DFT results

Q: What does PBE give for Ni3AuAg2 [P-3m1] (on the lattice of Ni3AuIn2)?
A: The mean nearest-neighbour (NN) spacing is 2.685 Å and the average of the 14 shortest interatomic distances from the Ag site is 2.877 Å.

Task: estimate the PBE result for AuNiSn₂ [P6̄m2] ((0001) plane strained biaxially by -1.2%).
Answer: lattice parameter a 4.109 Å, c 11.02 Å, D_calc 10.16 g/cm³, mean nearest-neighbour (NN) spacing 2.643 Å, shortest Au–X distance (X in the first shell) 2.711 Å and maximum first-shell bond length around gold 3.121 Å

Q: What does r²SCAN give for CuGaInO₄ [R3m]?
A: The theoretical E_gap is 0.0 eV.

Task: estimate the GW (G₀W₀@PBE) result for InAlPAs [Pmm2].
Answer: theoretical smallest direct gap 1.751 eV

Q: What does PBEsol give for MgO₄PdSr₂ [P4/mmm]?
A: The volume is 17 Å^3/atom.

Task: estimate the PBEsol result for NbO₆Sr₂Ti [P4/mmm].
Answer: c33 365.7 GPa, c44 87.05 GPa, ν (Hill average) 0.265, vL (polycrystal) 7.651 km/s, isotropic aggregate VS 4.326 km/s and Debye temperature ΘD from the average sound velocity 618.9 K

Q: What does rev-vdW-DF2 give for ordered Ga₀.₅Al₀.₅As₀.₅Sb₀.₅ [Pmm2]?
A: The volume is 26 Å^3/atom.

Q: What does HSE03 give for β-HgS [F-43m]?
A: The theoretical E_gap is 0.2 eV.
As measured, HgS (F-43m) has an optical gap of 0.54 eV (film, absorption edge from transmission and reflection).

Q: What does r²SCAN give for CaGaPt [Pnma] (under uniaxial strain of +1% in the [100] direction)?
A: The volume is 20 Å^3/atom.
Experiment gives unstrained CaGaPt (Pnma) a volume of 20.14 Å³/atom (diffraction).

Q: What does PBEsol give for ordered Ti₀.₅Zr₀.₅N [P4/mmm]?
A: The D_calc is 6.489 g/cm³, the mean nearest-neighbour (NN) spacing is 2.201 Å, the lattice parameter a is 3.116 Å, the c is 4.403 Å and the average of the 6 shortest interatomic distances from the Ti site is 2.203 Å.

Task: estimate the PBE result for a two-dimensional structure of GaS (isotropic in-plane strain of +1.5%).
Answer: electron affinity 4.1 eV

Task: estimate the PBE result for a two-dimensional structure of PbSnTe₂ (remark: doubtful).
Answer: VBM depth below vacuum 4.3 eV

Task: estimate the PBE result for zinc-blende SiGe [F-43m].
Answer: theoretical smallest direct gap 1.306 eV

Task: estimate the PET-MAD-S 1.6 (machine-learned potential) result for ordered Si₀.₈₇₅Ge₀.₁₂₅ [P4̄3m].
Answer: isotropic shear modulus μ (Hill approximation) 54.12 GPa, Young's modulus (Voigt–Reuss–Hill average) 133.9 GPa, c11 137.6 GPa, c12 58.40 GPa, c44 66.75 GPa and ν (Hill average) 0.237

Task: estimate the PBE result for FeNi3B3 [Cc] (-0.8% biaxial strain in the (001) plane).
Answer: maximum first-shell bond length around iron 2.143 Å and strain component in the direction normal to (001) 0.734 %

Task: estimate the PBE result for ordered Sn₁.₅Ge₀.₅SiN₄ [Pm] (under uniaxial strain of -1.5% in the [010] direction).
Answer: theoretical E_gap 1.0 eV